Computed values

Formula & Symmetry & Case & Theory & Remark & Result & observed \\
\hline
TiHfN₂ & P6̄m2, no. 187 & - & PBE & - & density of states within about 0.2 eV of the Fermi energy 0.284 states/eV per atom & - \\
TiNiSi4 & Amm2 & at 5 GPa & r2SCAN & - & length of lattice vector a 3.557 angstrom; lattice parameter b 3.497 angstrom; c 12.29 angstrom; crystallographic density D_x 4.758 g cm⁻³; mean nearest-neighbour (NN) spacing 2.431 angstrom; min. Ni–1NN distance 2.414 angstrom & - \\
HgCd₂MgTe₄ & Cm, no. 8 & uniaxially strained by +1.2% along [001] & WC & - & reciprocal of the direction-averaged inverse hole effective mass 0.168 m_0; strain energy 0.533 meV/atom; stress along the uniaxial loading direction (positive for tension) 0.417 GPa & - \\
wurtzite CdSe & - & - & r2SCAN & - & bulk modulus B_0 52 GPa & bulk modulus 53.4 GPa \\
ScInN2 & P-4m2 & - & revPBE & - & θ_D from elastic constants 395.9 K & - \\
Mg₂Y & Fd3̄m, no. 227 & - & MACE-MPA-0 (machine-learned potential) & - & E_form -0.09 eV atom⁻¹ & Mg2Y (P63/mmc): formation enthalpy -42.61 kJ/mol (calorimetry) \\
CdI2-type HfSe₂ & - & - & r²SCAN+rVV10 & - & calculated direct gap E_g,dir 1.781 eV & smallest direct gap 2.02 eV (1T, reflectivity) \\
Pt₂SnLa & P4/mmm, no. 123 & - & r2SCAN & - & mean atomic volume 21.5 A^3/atom & - \\
VNb₂Ti₂N₅ & I4mm, no. 107 & biaxially strained by +2% in the (100) plane, cell otherwise fixed & PBEsol & doubtful & strain energy 15.56 meV/atom & - \\
BaNi2PbSi & I4mm & on the lattice of BaNi2GeSi & LDA & - & density of states within about 0.2 eV of the Fermi energy 0.711 states/eV per atom & - \\
AlTh₂ & I4/mcm, no. 140 & - & PBEsol & - & elastic tensor component C33 88.74 GPa; elastic tensor component C44 42.26 GPa; Hill-averaged Poisson ratio 0.318; speed of sound (longitudinal, polycrystalline) 3.371 km s⁻¹; transverse sound velocity v_t of the polycrystalline aggregate 1.743 km s⁻¹; θ_D from elastic constants 193.5 K & - \\
NbTaP₂ & Imm2, no. 44 & biaxially strained by +3% in the (001) plane, cell otherwise fixed & rev-vdW-DF2 & - & strain energy 41.76 meV/atom; half-trace of the in-plane stress tensor (compression negative) 13.03 GPa & - \\
Bi₄MnHfCa₂ & P4̄m2, no. 115 & ε_biax = -0.75% in the (001) plane & SevenNet-0 (machine-learned potential) & - & mean atomic volume 28.9 A^3/atom & - \\
Cd₄S₃Te & Amm2, no. 38 & ε_biax = +3% in the (010) plane & PET-OMat-S (machine-learned potential) & - & mean atomic volume 29.5 A^3/atom & - \\
ScCl & R3̄m, no. 166 & - & LDA & - & density of states within about 0.2 eV of the Fermi energy 1.817 states/eV per atom; mean magnitude of the group velocity on the Fermi surface 0.918 10⁵ m/s & - \\
Zn₄Te₂SSe & Amm2, no. 38 & pressure: 4 GPa & HSE06@PBE & - & calculated direct gap E_g,dir 1.897 eV & - \\